Computed values

1. monoclinic Eu2SiO4: HSE calculated energy band gap 2.47 eV [measured: band gap = 2.5 eV (295 K, optical absorption edge)]
2. orthorhombic Ca7CuPt24O48 in Cmmm: HSE calculated energy band gap 1.07 eV
3. tetragonal KBa4Sb3O in I4/mcm: G0W0 with spin-orbit coupling calculated energy band gap 1.99 eV
4. scheelite-type CaMoO4 in I4_1/a: r²SCANh calculated energy band gap 4.73 eV [measured: band gap = 3.79 eV (tetragonal scheelite, powder, UV-vis diffuse reflectance)]
5. rhombohedral ordered Bi2Se0.5S2.5 in R-3m: HSE06 with spin-orbit coupling calculated energy band gap 0.60 eV
6. hexagonal BiTeCl in P6_3mc: QSGW calculated energy band gap 2.19 eV [measured: band gap = 0.7 eV (polar hexagonal layered, optical spectroscopy)]
7. cubic ordered In1.5Al0.5O3 in Ia-3: r²SCAN+rVV10 calculated energy band gap 2.13 eV
8. rhombohedral CdGaSbS in R3m: r²SCAN+rVV10 calculated energy band gap 0.51 eV
9. monoclinic Ag8GaRh7S16 in C2/m: r²SCANh calculated energy band gap 1.81 eV
10. bismutocolumbite (BiNbO4): HSE calculated energy band gap 4.31 eV [measured: optical gap = 3.08 eV (at an unstated temperature, by diffuse reflectance, on a polycrystal)]
11. Ti5Mn4Ag in P4/mmm, no spin: r²SCAN calculated energy band gap 0.00 eV
12. orthorhombic LiGe3P3 in Pbam: HSE calculated energy band gap 1.42 eV
13. tetragonal Ba2CuScO4 in P4/mmm: r²SCAN calculated energy band gap 2.37 eV
14. rhombohedral MgScAlO4 in R3m: HSE calculated energy band gap 6.12 eV
15. Sc8OsIn23 in P4/mmm: r²SCAN calculated energy band gap 0.00 eV
16. tetragonal Rb16Hg7MnF32 in P4/mmm: r²SCAN0 calculated energy band gap 3.45 eV
17. monoclinic KLaW2O8 in C2/m: r²SCAN+rVV10 calculated energy band gap 4.15 eV
18. orthorhombic HfGeTe4 in Cmc2_1: HSE calculated energy band gap 0.70 eV [measured: optical gap = 0.6 eV (assuming an indirect gap, at room temperature, from a Tauc plot of absorption)]
19. tetragonal Sm5TlGa2 in I4/mcm, nonmagnetic calculation: r²SCAN (remark: 4f levels left out) calculated energy band gap 0.00 eV
20. In2Se3 in P-3m1: HSE calculated energy band gap 0.61 eV [measured: In2Se3 (alpha, 3R rhombohedral, R3m): band gap = 1.42 eV (single crystal, UV-vis absorption)]
21. rhombohedral Ba12Sr4PbTi15O48 in R3m: r²SCANh calculated energy band gap 3.64 eV
22. K2GeBr4Cl2 in I4/mmm: HSE calculated energy band gap 1.83 eV
23. Ba2HfTiO6 in P4mm: HSE calculated energy band gap 4.10 eV [measured: BaHf0.5Ti0.5O3 (alloy, amorphous): optical gap = 4.6 eV (film, spectroscopic ellipsometry)]
24. monoclinic ordered AgTe0.5S1.5 in Cc: HSE calculated energy band gap 1.95 eV